We ran r²SCAN on Co$_{2}$NiBe$_{3}$ in P-3m1 and found that its volume is 9 Å³/atom.

When K$_{2}$PtP$_{2}$ in Cmcm is calculated with r²SCAN, the density is 3.99 g/cm³, the energy above competing phases is 13 meV/atom and the cohesive energy is 3.50 eV/atom.

We ran r²SCAN on RbBi in Pmma and found that its width of the hyperbolic range of photon energy is 0.00 eV, its chroma C* is 4, its lightness L* is 72, its redness a* is -3, its yellowness b* is -2 and its least plasma energy over polarisations is 1.58 eV.

In the lab, Sr(N3)2 (Fddd) shows a formation enthalpy of 7.193 kJ/mol (thermochemical measurement). When Sr(N3)2 in Fddd is calculated with r²SCAN, the energy of formation is -0.2 eV/atom.

When Li$_{2}$MgBr$_{4}$ in I-42m is calculated with r2SCAN+rVV10, the calculated least direct gap is 5.20 eV.

When Y$_{2}$S in R-3m is calculated with r²SCAN, the net moment is 0.0 μB/atom.

When ordered NbOBr$_{1.5}$Cl$_{0.5}$ in P1 is calculated with r2SCAN+D4, the calculated band gap is 1.1 eV.

We ran PBEsol on Hg$_{9}$(BO$_{3}$)$_{2}$ in R-3 and found that its density is 9.05 g/cm³.

We ran HSE06 on Mg$_{2}$Ga$_{2}$Se$_{5}$ in Imm2 and found that its calculated least direct gap is 1.56 eV.

We ran r2SCAN+rVV10 on MoO$_{3}$·H$_{2}$O in Cmc2$_{1}$ and found that its calculated least direct gap is 1.92 eV.

When LiTaOCl$_{4}$ in C2/m is calculated with HSE06, the calculated band gap is 3.8 eV.

We ran a learned potential, harmonic, on a structure that the potential relaxed and DFT didn't on ordered Na$_{0.5}$Li$_{0.5}$NO$_{3}$ in P2$_{1}$/c (element: Li) and found that its lowest optical phonon at Γ (negative if imaginary) by a learned potential is 85 cm⁻¹, its highest phonon at Γ without the LO shift by a learned potential is 1508 cm⁻¹, its lowest phonon among the waves that double the cell (negative if imaginary) by a learned potential is 65 cm⁻¹, its most imaginary phonon (negative, or 0 if there is none) by a learned potential is 0 cm⁻¹, its top of the phonon spectrum by a learned potential is 1541 cm⁻¹ and its mean phonon frequency by a learned potential is 535 cm⁻¹.

When MgZnAl in Amm2 is calculated with r²SCAN, the volume is 17 Å³/atom.

When KLaHg$_{2}$Se$_{4}$ in P-3m1 is calculated with r2SCAN+rVV10, the density is 6.10 g/cm³, the energy above competing phases is 61 meV/atom and the cohesive energy is 3.29 eV/atom.

When scandium(III) selenide in R-3 is calculated with PBEsol, the volume is 24 Å³/atom.

When CaAlTcO$_{6}$ in F-43m is calculated with r²SCAN, the volume is 11 Å³/atom.

We ran PBEsol on BaAl$_{2}$H$_{2}$ in P-3m1 and found that its phonon-limited resistivity at 300 K along the best direction is 24.39 μΩ cm, its ratio of the highest to the lowest resistivity by direction is 1.32, its phonon-limited resistivity at 77 K by Ziman's formula is 3.44 μΩ cm, its rise of the phonon-limited resistivity with temperature at 300 K is 0.40 % per K, its Drude lifetime of the electrons at 300 K is 65.1 fs and its plasma energy in PBEsol is 1.68 eV.

We ran r2SCAN+rVV10 on ZrNI in Cc and found that its calculated band gap is 1.7 eV.

We ran PBEsol on ytterbium dihydride in P-62m and found that its rise of pressure for each kelvin at fixed volume and 300 K by PBEsol is 2.32 MPa/K.

When Li$_{3}$YAs$_{2}$ in P-3m1 is calculated with r²SCAN, the energy of formation is -1.2 eV/atom.

When Cs$_{2}$OsO$_{4}$F$_{2}$ in Cmc2$_{1}$ is calculated with r²SCAN, the energy of formation is -1.9 eV/atom.

When Hf$_{3}$GeO$_{8}$ in P2/c is calculated with a symmetry test for piezoelectricity, the size of the longitudinal piezoelectric coefficient d along c is 0.0 pC/N, the largest coupling of a longitudinal thickness vibration is 0.0 %, the largest longitudinal piezoelectric strain coefficient is 0.0 pC/N, the largest longitudinal piezoelectric stress coefficient is 0.00 C/m², the largest transverse coefficient e31,f of a clamped film is 0.00 C/m² and the largest longitudinal piezoelectric voltage coefficient is 0 mV m/N.

When BaPb$_{2}$F$_{6}$ in I4/mmm is calculated with r2SCAN+rVV10, the static permittivity is 25.

Measurements on HfSnS3 (orthorhombic, Pnma) find a density of 5.578 g/cm³ (calculated from X-ray cell). We ran r2SCAN+rVV10 on HfSnS$_{3}$ in R-3 and found that its density is 5.40 g/cm³, its energy above competing phases is 98 meV/atom and its cohesive energy is 5.08 eV/atom.